First-principles data

1. C1 Cl1 Lu1 [No. 12], compare: mixture: DFT-LDA LDA equilibrium volume 17.31 Å³/atom, LDA-calculated formation enthalpy ΔHf at 0 K -1.342 eV/atom
2. Nb1 Si1 Y1 [No. 129], compare: mixture: DFT-LDA LDA equilibrium volume 19.70 Å³/atom, LDA-calculated formation enthalpy ΔHf at 0 K -0.678 eV/atom, highest LDA on-site magnetic moment 0.00 Bohr magnetons
3. cubic BaTiO3, compare: structure: DFT-LDA LDA equilibrium volume 12.18 Å³/atom, LDA-calculated formation enthalpy ΔHf at 0 K -3.505 eV/atom; vs observed: volume = 12.87 Å³/atom (diffraction); BaTiO3 (P4mm): formation enthalpy = -1659.8 kJ/mol (298 K)
4. Ba1 Na4 O3 [No. 148], compare: mixture: DFT-LDA LDA equilibrium volume 15.02 Å³/atom, LDA-calculated formation enthalpy ΔHf at 0 K -1.717 eV/atom
5. NdNi4In [F-43m], compare: mixture: DFT-LDA (remark: 4f levels left out) LDA equilibrium volume 14.05 Å³/atom, LDA-calculated formation enthalpy ΔHf at 0 K -0.345 eV/atom